DFT results

Calculations on PbSiCSn (P3m1) (with the lattice vectors of GeSiCSn) with LDA yield a computed band gap of 0.00 eV.
With HSE06@PBE, we obtain for cooperite (platinum(II) sulfide) (strained +1.8% in shear between [110] and [001]) a computed band gap of 1.57 eV. Measurements on PtS (tetragonal, B17, P42/mmc) find a band gap of 0.64 eV (polycrystal, thermal gap, p-type).
Calculations on Sr3ReH7 (P63/mmc) (+3% uniaxial strain along [0001], other dimensions held) with GGA-PBEsol yield a computed band gap of 0.72 eV.
With PW91, we obtain for Cd$_4$PTe$_2$Br (Pmm2) a computed band gap of 0.26 eV.
With r²SCAN+D3(BJ)-ATM, we obtain for Au2IBr (I41md) a computed band gap of 2.18 eV.
Calculations on ZrTiO4 (F-43m) (on the lattice of GeTiO4) with AM05 yield a computed band gap of 4.86 eV. When unstrained ZrTiO4 (alloy, Pbcn) is measured, the band gap is 3.65 eV (diffuse reflectance at room temperature).
With PBE0@PBE, we obtain for cubic sodium tantalate (strained +4.5% in shear between [110] and [001]) a computed band gap of 4.72 eV. Experiment gives unstrained NaTaO3 (orthorhombic, Pnma) a band gap of 4.1 eV (direct).
With r²SCAN, we obtain for orthorhombic nickel germanide ((001) biaxial strain, ε = +2%) a computed band gap of 0.00 eV.
With HSE06@PBE, we obtain for ordered Mg$_{1.5}$Cd$_{0.5}$NI (Cmm2) (uniaxially strained by +2.4% along [010]) (remark: doubtful: the step to a band edge, which was taken from another method's bands, may not hold here) a computed band gap of 1.56 eV.
Calculations on Ni6SbS2 (I4mm) with PW91 yield a computed band gap of 0.00 eV.
With GFN1-xTB (tight binding), we obtain for GeSi5C6 (P3m1) (+3% uniaxial strain along [11-20], other dimensions held) a computed band gap of 2.16 eV.
With HSE06@PBE, we obtain for MgGeO$_3$ (magnesium metagermanate) (P4mm) a computed band gap of 3.07 eV. As measured, MgGeO3 (Pbca) has an optical gap of 5.68 eV (polycrystal, 295 K, diffuse reflectance).
With TASK, we obtain for ordered Ge$_{0.25}$Si$_{0.75}$O$_2$ (P2/m) a computed band gap of 5.80 eV.
With HSEsol, we obtain for ScIn$_3$Ga$_2$N$_6$ (Cm) a computed band gap of 1.86 eV.
With LDA, we obtain for Pb$_2$BiPS$_6$ (C2/m) (with the lattice vectors of Pb$_2$BiSbS$_6$) a computed band gap of 0.00 eV.
With BLYP, we obtain for SrBi$_2$O$_6$ (P$\bar{3}$1m) (uniaxially strained by +1.5% along [0001]) a computed band gap of 0.60 eV. As measured, unstrained SrBi2O6 (PbSb2O6 type, P-31m) has a band gap of 1.93 eV.